| compound | symmetry | case | method | remark | result | observed |
|---|---|---|---|---|---|---|
| ordered ZnS₀.₆Se₀.₂Te₀.₂ | Imm2 | - | PET-OMAD-S (machine-learned potential) | without LO-TO splitting | highest-frequency Γ mode without LO–TO splitting 310 cm⁻¹ | - |
| In₂Ga₃N₂As₃ | Imm2 | - | r²SCAN | - | lowest zone-center optical phonon frequency (negative if imaginary) 48.92 cm⁻¹ | - |
| 4H-carborundum | - | input structure in space group P63mc | Tersoff (force field) | - | volume per atom 9.8 Å³ per atom | SiC (27-layer polytype, R3m): volume 10.34 Å³/atom (diffraction) |
| RuRh2Pt | P4/mmm | - | PBEsol | - | bulk modulus B 306 GPa | - |
| ZrFeRhGa | F4̄3m | - | HSEsol | - | volume per atom 14.2 Å³ per atom | - |
| BeZn3Te4 | P-43m | - | PBEsol | - | ⟨ε∞⟩ 8.619; n_avg (long-wavelength limit, mean over directions) 2.936; optical anisotropy Δn (ne − no) 0.000 | - |
| ScMnFe3Co | R3m | - | LDA | doubtful: it includes the strain energy of another functional's geometry | E_mix (ref. ScMnFe₄ and ScMnCo₄, both F4̄3m) -20.77 meV atom⁻¹ | - |
| α-zinc pyrovanadate | - | - | r²SCAN | - | ΔHf -2.24 eV atom⁻¹ | - |